{"formula": "Fe2PtNi (110)", "sg": "Pmmm, #47", "case": "8.5 Å slab", "xc": "GGA-PBEsol", "magnetization M [Bohr magnetons per atom]": 1.66}
{"formula": "ZnO", "sg": "F-43m", "xc": "GGA-PBEsol", "calculated maximum gap around the Fermi energy [eV]": 0.617, "calculated energy of the lowest unoccupied state relative to the highest occupied state [eV]": 0.617, "measured": "band gap 3.27 eV (zinc blende)"}
{"formula": "GST-225 (010)", "sg": "Cm, #8", "case": "6.0 Å slab", "xc": "vdW-DF-cx", "EA [eV]": 3.90}
{"formula": "NaLiTa2O6", "sg": "R3", "xc": "GGA-PBE", "remark": "doubtful", "effective mass of electrons [m_e]": 0.87}
{"formula": "Mg2SnSiN4 (100)", "sg": "I-4, #82", "case": "4.7 Å slab", "xc": "GGA-PBEsol", "EA [eV]": 3.59}
{"formula": "LaY", "sg": "R3m", "case": "neutral La vacancy (site 2 of 3), 24-atom cell", "xc": "r2SCAN meta-GGA", "average outward breathing displacement of the defect's nearest neighbours [Å]": 0.001, "displacement d_max of the most displaced host atom [Å]": 0.056}
{"formula": "O1-cobalt dioxide", "case": "sheet, 1L", "xc": "HSE06 hybrid DFT", "largest local spin magnetic moment μ_spin [μ_B]": 1.146}
{"formula": "Nb2Mo3", "sg": "C2/m", "case": "(100) surface, 6.5 Å film", "xc": "r2SCAN+rVV10", "electronic density of states near the Fermi level (within about 0.2 eV) [states/eV per atom]": 1.132}
{"formula": "aluminium phosphide", "case": "sheet", "xc": "RPBE", "EA [eV]": 3.01}
{"formula": "ordered InP0.5Sb0.5", "sg": "P3m1, #156", "xc": "GGA-PBEsol", "unit-cell parameter a [Å]": 4.368, "c-axis length [Å]": 7.220, "D_calc [g/cm³]": 5.322, "⟨dNN⟩ [Å]": 2.622, "minimum interatomic distance [Å]": 2.553}
{"formula": "Al2B3N4P", "sg": "Imm2", "case": "Si substituting for B (site 1 of 3), 16.7% Si", "xc": "GGA-PBE", "unit-cell parameter a [Å]": 2.977, "b [Å]": 2.974, "c-axis length [Å]": 20.98, "average distance from the dopant site to its 4 nearest neighbors [Å]": 1.827, "change in average atomic volume [%]": 4.225}
{"formula": "chalcopyrite AIS", "sg": "I-42d, #122", "case": "neutral vacant sulfur site (Vac(S)), vs. pure elements, 32 atoms/cell", "xc": "MACE-MPA-0 (machine-learned potential)", "defect formation energy [eV]": 1.80}
{"formula": "Zn2SnSiN4", "sg": "Pc, #7", "xc": "PET-OMAD-S+D3(BJ) (machine-learned potential)", "formation energy [eV per atom]": -0.56}
{"formula": "Zn2Ti3O8 (0001)", "sg": "R-3m, #166", "case": "4.7 Å slab", "xc": "GGA-PBEsol", "⟨dNN⟩ [Å]": 1.907, "film thickness (nucleus to nucleus) [Å]": 2.817, "minimum interatomic distance [Å]": 1.871}
{"formula": "Ga2AlInO6", "sg": "R3, #146", "xc": "GGA-PBE", "mixing enthalpy with respect to R-3 GaAlO3 and R-3 GaInO3 [meV per atom]": 28.96}
{"formula": "CSi5", "sg": "P3m1, #156", "case": "arsenic on the silicon site (As(Si)) (site 2 of 5), 1 out of 20", "xc": "SevenNet-l3i5 (machine-learned potential)", "substitutional energy [eV]": 0.03}
{"formula": "RuCuBC (010)", "sg": "Amm2, #38", "case": "3.5 Å slab", "xc": "r2SCAN meta-GGA", "E_vac − EF [eV]": 4.75}
{"formula": "YN", "case": "(001) film, about 7 Å thick, with Gd for the outermost Y", "xc": "HSE03", "ionization energy [eV]": 2.90}
{"formula": "In6GaB2Al3Sb12", "sg": "P1, #1", "xc": "GGA-PBEsol", "volume [A^3/atom]": 29.6}
{"formula": "TaNbO5", "sg": "P2/m, #10", "case": "nitrogen on the oxygen site (N(O)) (site 2 of 6), 1 out of 20", "xc": "GGA-PBEsol", "net spin magnetisation per cell [μ_B]": 1, "largest local spin magnetic moment μ_spin [μ_B]": 0.547}
{"formula": "PbGeCSi", "sg": "R3m", "case": "N substituting for C, 25% N", "xc": "r2SCAN meta-GGA", "electronic density of states near the Fermi level (within about 0.4 eV) [states/eV per atom]": 0.140}
{"formula": "orthorhombic PtSi", "sg": "Pnma", "case": "As substituting for Si, 1 in 16", "xc": "r2SCAN meta-GGA", "electronic density of states near the Fermi level (within about 0.4 eV) [states/eV per atom]": 0.251}
{"formula": "Li2AuGa", "sg": "F-43m, #216", "xc": "GGA-PBEsol", "volume [A^3/atom]": 14.7, "measured": "volume 14.81 Å³/atom (diffraction)"}
{"formula": "LuOBiS2", "sg": "P4/nmm, #129", "case": "sheet, 2-layer slab", "xc": "PBE+D4", "harmonic average of the effective mass of holes over crystal directions [m_e]": 0.088}
{"formula": "GaAlTe2", "sg": "P3m1", "xc": "DFT-LDA", "remark": "doubtful: it includes the strain energy of another functional's geometry", "formation energy [eV per atom]": -0.31}
{"formula": "titanium diantimonide", "sg": "I4/mcm, #140", "xc": "GGA-PBEsol", "unit-cell parameter a [Å]": 6.642, "c-axis length [Å]": 5.704, "D_calc [g/cm³]": 7.692, "⟨dNN⟩ [Å]": 2.868, "minimum interatomic distance [Å]": 2.852, "measured": "a = 6.666, c = 5.817 Å (CuAl2 type)"}
{"formula": "Al2NP", "sg": "P3m1", "case": "(11-20) surface, 8.7 Å film", "xc": "HSE06 hybrid DFT", "calculated minimum direct energy gap [eV]": 1.964}
{"formula": "ordered Cd0.5Hg0.5Te (11-20)", "sg": "P3m1, #156", "case": "9.2 Å slab", "xc": "r2SCAN meta-GGA", "calculated energy gap [eV]": 1.52}
{"formula": "boric oxide", "sg": "R-3c, #167", "case": "sheet, 4-layer slab", "xc": "HSE06@PBE", "calculated minimum direct energy gap [eV]": 7.143}
{"formula": "gallium orthophosphate (100)", "sg": "I-4, #82", "case": "7.4 Å slab", "xc": "r2SCAN meta-GGA", "ionization energy [eV]": 8.95}
{"formula": "W2FeB2 (100)", "sg": "Immm, #71", "case": "7.9 Å slab", "xc": "GGA-PBE", "⟨dNN⟩ [Å]": 2.079, "film thickness (nucleus to nucleus) [Å]": 6.667, "minimum interatomic distance [Å]": 1.624}
{"formula": "CdZnTe2", "sg": "Pmm2", "case": "Cl substituting for Te (site 4 of 6), 16.7% Cl", "xc": "GGA-PBE", "unit-cell parameter a [Å]": 4.579, "b [Å]": 4.624, "c-axis length [Å]": 18.47, "average distance from the dopant site to its 4 nearest neighbors [Å]": 2.636, "change in average atomic volume [%]": -0.563}